{"compound": "matlockite-type SrFBr", "method": "DFT (PBE)", "lowest optical phonon at the zone centre (negative if imaginary) [cm⁻¹]": 83.38, "mean electronic relative permittivity": 3.167, "long-wavelength refractive index (mean over directions)": 1.780, "birefringence (extraordinary less ordinary index)": -0.042, "measured": "refractive index 1.711 (powder, at 589 nm, along c, grain immersion in white light)"}
{"compound": "ZrS2", "system": "atomically thin sheet, uniaxially strained by +1.5% along a shortest lattice vector", "method": "PET-OMAD-S+D3(BJ) (machine-learned potential)", "lowest optical phonon at the zone centre (negative if imaginary) [cm⁻¹]": 154.8}
{"compound": "PtS2", "system": "sheet", "method": "r2SCAN meta-GGA", "lowest optical phonon at the zone centre (negative if imaginary) [cm⁻¹]": 299.4}
{"compound": "NaAu3S2", "space_group": "Fd-3m", "method": "MACE-MPA-0 (machine-learned potential)", "lowest optical phonon at the zone centre (negative if imaginary) [cm⁻¹]": -27.87}
{"compound": "GeBi2Te4", "space_group": "I-4m2", "method": "PET-OMat-S (machine-learned potential)", "lowest optical phonon at the zone centre (negative if imaginary) [cm⁻¹]": -98.28}
{"compound": "BaI2", "space_group": "Pnma", "method": "DFT (PBEsol)", "lowest optical phonon at the zone centre (negative if imaginary) [cm⁻¹]": 24.79, "mean electronic relative permittivity": 4.616, "long-wavelength refractive index (mean over directions)": 2.148}
{"compound": "SiGe", "space_group": "Pmma", "method": "DFT-LDA", "lowest optical phonon at the zone centre (negative if imaginary) [cm⁻¹]": 100.5}
{"compound": "Bi2Te3", "system": "atomically thin sheet, ε_biax = +0.75% in plane", "method": "DFT-LDA", "lowest optical phonon at the zone centre (negative if imaginary) [cm⁻¹]": 40.47}
{"compound": "cubic BaCl2", "space_group": "Fm-3m", "method": "PBE+D3(BJ)", "lowest optical phonon at the zone centre (negative if imaginary) [cm⁻¹]": 126.3, "mean electronic relative permittivity": 2.946, "long-wavelength refractive index (mean over directions)": 1.716, "birefringence (extraordinary less ordinary index)": 0.000, "measured": "BaCl2 (α, Pnma): refractive index 1.73 (at 589 nm)"}
{"compound": "Co2NiSi6", "space_group": "P-3m1", "system": "-1.2% isotropic strain within the (0001) plane", "method": "GFN1-xTB (tight binding)", "lowest optical phonon at the zone centre (negative if imaginary) [cm⁻¹]": 49.68}
{"compound": "rock-salt InN", "system": "+1.5% isotropic strain within the (001) plane", "method": "RPBE", "lowest optical phonon at the zone centre (negative if imaginary) [cm⁻¹]": 173.5}
{"compound": "LuTaO4", "space_group": "P-4m2", "method": "DFT-LDA", "lowest optical phonon at the zone centre (negative if imaginary) [cm⁻¹]": -130.6, "mean electronic relative permittivity": 5.884, "long-wavelength refractive index (mean over directions)": 2.426, "birefringence (extraordinary less ordinary index)": -0.269, "measured": "LuTaO4 (M'-type fergusonite, P2/a, P2/c): electronic permittivity 4.18 (ceramic, 300 K, infrared reflectivity fit)"}
{"compound": "ZrO2", "space_group": "P42/nmc", "system": "[001] axis strained by +3%, remaining dimensions unchanged", "method": "rigid-ion Morse (force field)", "remark": "doubtful: this method may have relaxed the cell to another structure than the given one", "lowest optical phonon at the zone centre (negative if imaginary) [cm⁻¹]": 394.5}
{"compound": "KScPb2O6", "space_group": "Amm2", "method": "MACE-MPA-0 (machine-learned potential)", "lowest optical phonon at the zone centre (negative if imaginary) [cm⁻¹]": -58.56}
{"compound": "HfTi5N6", "space_group": "P2/m", "method": "GFN1-xTB (tight binding)", "lowest optical phonon at the zone centre (negative if imaginary) [cm⁻¹]": 109.6}
{"compound": "YGa2", "space_group": "P6/mmm", "method": "MACE-MPA-0 (machine-learned potential)", "lowest optical phonon at the zone centre (negative if imaginary) [cm⁻¹]": 39.08}
{"compound": "CuAu-type CuInSe2", "method": "PBE+D3(BJ)", "lowest optical phonon at the zone centre (negative if imaginary) [cm⁻¹]": 46.63}
{"compound": "TiSiC2", "space_group": "P3m1", "method": "DFT (PBE)", "lowest optical phonon at the zone centre (negative if imaginary) [cm⁻¹]": 95.33, "mean electronic relative permittivity": 12.59, "long-wavelength refractive index (mean over directions)": 3.548}
{"compound": "ordered In0.5Al0.5BP2", "space_group": "Amm2", "system": "[001] axis strained by +2%, remaining dimensions unchanged", "method": "PET-MAD-S 1.6+D3(BJ) (machine-learned potential)", "lowest optical phonon at the zone centre (negative if imaginary) [cm⁻¹]": 69.10}
{"compound": "Mn3Co3Ga2N2", "space_group": "Pmmm", "method": "PET-OMat-S (machine-learned potential)", "lowest optical phonon at the zone centre (negative if imaginary) [cm⁻¹]": 75.48}
{"compound": "ZrSiGe2", "space_group": "P3m1", "method": "MACE-MPA-0 (machine-learned potential)", "lowest optical phonon at the zone centre (negative if imaginary) [cm⁻¹]": -61.75}
{"compound": "AgAsBr4", "space_group": "C2/m", "method": "PBE+D3(BJ)", "lowest optical phonon at the zone centre (negative if imaginary) [cm⁻¹]": -59.07}
{"compound": "ordered Hg0.25Cd0.75S0.75Se0.25", "space_group": "P3m1", "method": "DFT (PBEsol)", "lowest optical phonon at the zone centre (negative if imaginary) [cm⁻¹]": 26.98}
{"compound": "PbSnSSe", "space_group": "P4/mmm", "system": "+2% strain applied along the [110] axis", "method": "DFT-LDA", "lowest optical phonon at the zone centre (negative if imaginary) [cm⁻¹]": -96.38}